Computed values

[r²SCAN] HfNa₆O₅ [I4mm, #107]: volume = 13.1 Å^3/atom
[r²SCAN] Ru2Ge3 [Pbcn]: volume = 15.2 Å^3/atom; vs experiment: volume = 15.11 Å³/atom (diffraction)
[r²SCAN+U+rVV10] YCrF6 [C2/m]: volume = 12.7 Å^3/atom
[r²SCAN] Al₃CuCa [I4mm, #107]: volume = 18.9 Å^3/atom
[r²SCAN] CdPdLi₄ [Cmcm, #63]: volume = 15.8 Å^3/atom
[r²SCAN+rVV10] CsKTl2Te2 [P-3m1]: volume = 38.1 Å^3/atom
[r²SCAN+U] NbVO4 [C2/c]: volume = 10.2 Å^3/atom
[r²SCAN+rVV10] PCl₆I [P4̄2₁m, #113]: volume = 30.0 Å^3/atom
[r²SCAN+U] V₄O₃F₉ [P1, #1]: volume = 12.5 Å^3/atom
[r²SCAN+rVV10] Y₅Sb₄Se [Immm, #71]: volume = 28.4 Å^3/atom
[r²SCAN] Mg2Ir2Si [P4/mbm]: volume = 16.2 Å^3/atom
[r²SCAN+rVV10] Mg₂NaCsAs₂ [P4mm, #99]: volume = 28.6 Å^3/atom
[r²SCAN+rVV10] MgCa₂BaSe₄ [Cmcm, #63]: volume = 27.8 Å^3/atom
[r²SCAN] PdNa₂F₅ [C2/m, #12]: volume = 14.8 Å^3/atom
[r²SCAN+rVV10] SnInSeI [P3m1, #156]: volume = 33.1 Å^3/atom
[r²SCAN] Ni₉Ti₂Zr [R3̄m, #166]: volume = 11.9 Å^3/atom
[r²SCAN+rVV10] NpKCl₆ [R3̄, #148]: volume = 28.2 Å^3/atom
[r²SCAN+rVV10] C₆H₁₇Ag₂N₃O₅S₂ [P2₁, #4]: volume = 9.5 Å^3/atom; vs experiment: volume = 9.75 Å³/atom (173 K, diffraction)
[r²SCAN] V8CN2 [C2/m]: volume = 11.2 Å^3/atom
[r²SCAN] KRhF6 [R-3m]: volume = 14.7 Å^3/atom
[r²SCAN] RuScY [P6̄2m, #189]: volume = 21.5 Å^3/atom
[r²SCAN+rVV10] Sn2TeAt2 [R-3m]: volume = 38.2 Å^3/atom
[r²SCAN+rVV10] AlTlFr₂Cl₆ [Fm3̄m, #225]: volume = 30.7 Å^3/atom
[r²SCAN] Na₂SbSO₄F₃ [Cmce, #64]: volume = 13.5 Å^3/atom; vs experiment: volume = 13.58 Å³/atom (diffraction)